[MN15] Ca3STe2 in I4/mmm: calculated minimum direct band gap = 3.848 eV
[M06-SX] B2NP in I-42d, +2% strain along the [100] axis, no transverse cell relaxation: calculated minimum direct band gap = 3.222 eV
[AM05] AlN in Fm-3m, at 15 GPa: calculated minimum direct band gap = 6.373 eV; vs experiment: AlN (F-43m): smallest direct gap = 5.93 eV (film, spectroscopic ellipsometry)
[HSE] Cs3H2F in Immm, under biaxial strain of -0.75% in the (001) plane: calculated minimum direct band gap = 3.770 eV
[r²SCAN] Pb6CdSe7 in I4/mmm, +1% biaxial strain in the (110) plane: calculated minimum direct band gap = 0.857 eV
[HSE06+D3(BJ)] BiGa3Se6 in Pm: calculated minimum direct band gap = 1.520 eV
[HSE] zinc-blende BeS in F-43m, -1% biaxial strain in the (110) plane: calculated minimum direct band gap = 6.816 eV
[GLLB-SC] BaCa2S3 in P-3m1, with the lattice vectors of BaSr2S3: calculated minimum direct band gap = 5.135 eV
[TPSSh] In5PAs4 in I-4m2, under biaxial strain of +1.2% in the (001) plane: calculated minimum direct band gap = 0.181 eV
[HSE] KLi2Sb in R-3m: calculated minimum direct band gap = 1.182 eV, m_h* (harmonic average over directions) = 0.322 m₀
[LDA] Sc5InN6 in Pmmm: calculated minimum direct band gap = 0.371 eV
[PBEsol+SOC] zinc-blende GaN in F-43m, -2.4% biaxial strain in the (001) plane: calculated minimum direct band gap = 1.740 eV; vs experiment: unstrained GaN (zincblende, F-43m): band gap = 3.24 eV (300 K, direct)
[HSE] CdHg2SSe2 in Cmc2_1: calculated minimum direct band gap = 0.639 eV
[mBJ] SnSb2S2Te2 in R3m: calculated minimum direct band gap = 0.169 eV
[SG4] CaPbHf2O6 in Imm2, on the lattice of SrPbHf2O6: calculated minimum direct band gap = 3.418 eV
[r2SCAN+rVV10] RbInS2 in I4/mcm: calculated minimum direct band gap = 2.692 eV
[TASK] ScGaN2 in P2/m, under biaxial strain of +1.2% in the (100) plane: calculated minimum direct band gap = 2.110 eV
[TASK] antifluorite dilithium oxide, -1% uniaxial deformation along [001]: calculated minimum direct band gap = 8.375 eV
[TPSSh] CsInTe2 in I-4m2: calculated minimum direct band gap = 1.414 eV
[HSE] CsLiTeCl6 in P312, at 8 GPa: calculated minimum direct band gap = 3.041 eV
[DD-RSH-CAM+SOC] Tl2CdZnF6 in P4/mmm, +2.4% biaxial strain in the (001) plane, other dimensions held: calculated minimum direct band gap = 6.608 eV
[DD-r2SCANH] yttrium orthotantalate (YTaO4) in I4_1/amd, with the lattice vectors of YVO4: calculated minimum direct band gap = 7.490 eV; vs experiment: unstrained YTaO4 (C2/c): band gap = 5.0 eV (transmittance)
[HSE] LuAgSSe in R-3m: calculated minimum direct band gap = 2.424 eV
[rev-vdW-DF2] Rb2LiIrBr6 in P-3m1, under biaxial strain of -2.4% in the (11-20) plane: calculated minimum direct band gap = 1.434 eV